{"compound": "C15 ZrV2", "method": "PET-OMat-S (machine-learned potential)", "mean atomic volume [Å³ per atom]": 17, "observed": "volume 17.09 Å³/atom (diffraction)"}
{"compound": "Co2PdPtNi4", "space_group": "P2/m", "system": "1 + 1 superlattice", "method": "PET-OMat-S (machine-learned potential)", "mean atomic volume [Å³ per atom]": 12}
{"compound": "Ag2GaAlS4", "space_group": "I-4", "method": "PET-OMAD-S (machine-learned potential)", "mean atomic volume [Å³ per atom]": 21}
{"compound": "Hf2Zr2CN3", "space_group": "Cm", "system": "4 + 4 superlattice", "method": "PET-OMat-S (machine-learned potential)", "mean atomic volume [Å³ per atom]": 12}
{"compound": "RuIr", "space_group": "P4/mmm", "system": "1 + 1 superlattice", "method": "MACE-MPA-0 (machine-learned potential)", "mean atomic volume [Å³ per atom]": 14}
{"compound": "InAlGaN2Sb", "space_group": "Cm", "system": "1 + 1 superlattice", "method": "MACE-MPA-0 (machine-learned potential)", "mean atomic volume [Å³ per atom]": 18}
{"compound": "MgCu2Si", "space_group": "P63/mmc", "method": "DFT-PBE", "mean atomic volume [Å³ per atom]": 14}
{"compound": "Si3GeSn2", "space_group": "I-4m2", "method": "PET-OMAD-S (machine-learned potential)", "mean atomic volume [Å³ per atom]": 25}